Simulation summary

[DFT (r2SCAN)] Mg2Pb3 [R-3m] (remark: without LO-TO splitting): highest-frequency Γ mode without LO–TO splitting = 198 1/cm
[HISS] NiAuAgIn [I-4m2] (remark: doubtful: differences from other cells or methods may come from unequal k-meshes, smearings or other settings; without LO-TO splitting): highest-frequency Γ mode without LO–TO splitting = 173 1/cm
[DFT (PBEsol)] Pb3ZnSe2Te2 [R3m] (remark: without LO-TO splitting): highest-frequency Γ mode without LO–TO splitting = 145 1/cm
[optPBE-vdW] CrB-type YSi [Cmcm], -1.5% uniaxial strain along [010] (remark: without LO-TO splitting): highest-frequency Γ mode without LO–TO splitting = 332 1/cm
[hybrid DFT (HSE06)] CoCuTi2 [Imm2], constrained to the CoCuAl2 lattice (remark: without LO-TO splitting): highest-frequency Γ mode without LO–TO splitting = 365 1/cm
[PET-OMat-S (machine-learned potential)] MgHg3SeTe3 [R3m], -1.6% biaxial strain in the (0001) plane (remark: without LO-TO splitting): highest-frequency Γ mode without LO–TO splitting = 253 1/cm
[Stillinger-Weber (force field)] Zn6SeSTe4 [I222], ε_biax = -2.4% in the (010) plane, all other strains zero (remark: doubtful: it relaxed to a cell whose proportions differ from the given one's by over 8%; without LO-TO splitting): highest-frequency Γ mode without LO–TO splitting = 407 1/cm
[optPBE-vdW] Rh4Zn3Al [I4/mmm] (remark: without LO-TO splitting): highest-frequency Γ mode without LO–TO splitting = 291 1/cm
[hybrid DFT (HSE06)] FeCo2PdN [P4/mmm], +2.25% shear strain between [110] and [001] (remark: doubtful: the differences between the cells may be largely numerical noise or rounding; without LO-TO splitting): highest-frequency Γ mode without LO–TO splitting = 688 1/cm
[DFT (PBEsol)] chalcopyrite AgGaSe2 [I-42d], +2.4% uniaxial strain along [110], other dimensions held (remark: without LO-TO splitting): highest-frequency Γ mode without LO–TO splitting = 230 1/cm [measured: unstrained AgGaSe2 (I-42d): highest zone-centre phonon = 252 cm⁻¹ (by infrared spectroscopy)]
[DFT (PBEsol)] MgO [P3m1] (remark: without LO-TO splitting): highest-frequency Γ mode without LO–TO splitting = 655 1/cm [measured: MgO (rocksalt, Fm-3m): highest zone-centre phonon = 396.5 cm⁻¹ (single crystal, 295 K, infrared reflectance)]
[rVV10] Sc6S2Se2Te5 [C2/m] (remark: without LO-TO splitting): highest-frequency Γ mode without LO–TO splitting = 321 1/cm
[PET-OMAD-S (machine-learned potential)] Rh2PdAuNi4Ge4 [I4mm], ε_biax = +1.6% in the (001) plane, all other strains zero (remark: without LO-TO splitting): highest-frequency Γ mode without LO–TO splitting = 297 1/cm
[PET-OMat-S (machine-learned potential)] PbSnSSe [R3m], biaxially strained by +1.6% in the (0001) plane (remark: without LO-TO splitting): highest-frequency Γ mode without LO–TO splitting = 210 1/cm
[DFT (PBEsol)] delafossite LaCuO2, ε_biax = +2.4% in the (0001) plane, all other strains zero (remark: without LO-TO splitting): highest-frequency Γ mode without LO–TO splitting = 624 1/cm [measured: unstrained LaCuO2 (3-layer polytype, R-3m): highest zone-centre phonon = 652 cm⁻¹ (powder, Raman)]
[DFT (PBEsol)] BaNiO2 [Cmcm], applied [001]–[010] shear of +1.2% (remark: without LO-TO splitting): highest-frequency Γ mode without LO–TO splitting = 597 1/cm
[DFT (r2SCAN)] black orthorhombic CsPbI3, biaxially strained by +0.5% in the (001) plane (remark: without LO-TO splitting): highest-frequency Γ mode without LO–TO splitting = 115 1/cm
[DFT (r2SCAN)] Pb2Ge3SeTe4 [Imm2] (remark: without LO-TO splitting): highest-frequency Γ mode without LO–TO splitting = 180 1/cm
[HISS] ScNbMoGa [P4mm], biaxially strained by -0.5% in the (110) plane (remark: without LO-TO splitting): highest-frequency Γ mode without LO–TO splitting = 296 1/cm
[PET-OMat-S (machine-learned potential)] Hf3S [R-3c] (remark: without LO-TO splitting): highest-frequency Γ mode without LO–TO splitting = 415 1/cm
[DFT (PBEsol)] PbSi5 [C2/m], biaxially strained by +1.2% in the (001) plane (remark: without LO-TO splitting): highest-frequency Γ mode without LO–TO splitting = 483 1/cm
[DFT (PBEsol)] TaTi2W2Mo [Amm2] (remark: without LO-TO splitting): highest-frequency Γ mode without LO–TO splitting = 273 1/cm
[DFT (r2SCAN)] Li3TaSe2Te2 [Cmm2] (remark: without LO-TO splitting): highest-frequency Γ mode without LO–TO splitting = 381 1/cm
[DFT (r2SCAN)] wurtzite MgSe [P63mc], +3.6% biaxial strain in the (11-20) plane (remark: without LO-TO splitting): highest-frequency Γ mode without LO–TO splitting = 283 1/cm
[Tersoff (force field)] SC16 GaAs (remark: without LO-TO splitting): highest-frequency Γ mode without LO–TO splitting = 390 1/cm [measured: GaAs (F-43m): highest zone-centre phonon = 267.5 cm⁻¹ (zone-centre TO phonon)]
[MACE-MPA-0 (machine-learned potential)] YNbO4 [I41/amd] (remark: without LO-TO splitting): highest-frequency Γ mode without LO–TO splitting = 873 1/cm [measured: YNbO4 (M fergusonite (monoclinic), C2/c): highest zone-centre phonon = 832 cm⁻¹ (Raman-active modes only, Raman spectroscopy)]
[GFN1-xTB (tight binding)] B2NP [P3m1], +1% biaxial strain in the (10-10) plane (remark: without LO-TO splitting): highest-frequency Γ mode without LO–TO splitting = 914 1/cm
[DFT (LDA)] AuAlSe2 [P42/m] (remark: without LO-TO splitting): highest-frequency Γ mode without LO–TO splitting = 425 1/cm
[DFT (PBEsol)] Y3PdAg2 [P4/mmm], under 1 GPa (remark: without LO-TO splitting): highest-frequency Γ mode without LO–TO splitting = 167 1/cm
[MACE-MPA-0 (machine-learned potential)] Sc4OSe3 [Cmmm] (remark: without LO-TO splitting): highest-frequency Γ mode without LO–TO splitting = 357 1/cm
[DFT (PBEsol)] SrCaBr2 [R-3m], +3% [1-100] uniaxial strain, lateral dimensions fixed (remark: without LO-TO splitting): highest-frequency Γ mode without LO–TO splitting = 154 1/cm
[hybrid DFT (HSE06)] LuCuOS [Cmme] (remark: without LO-TO splitting): highest-frequency Γ mode without LO–TO splitting = 567 1/cm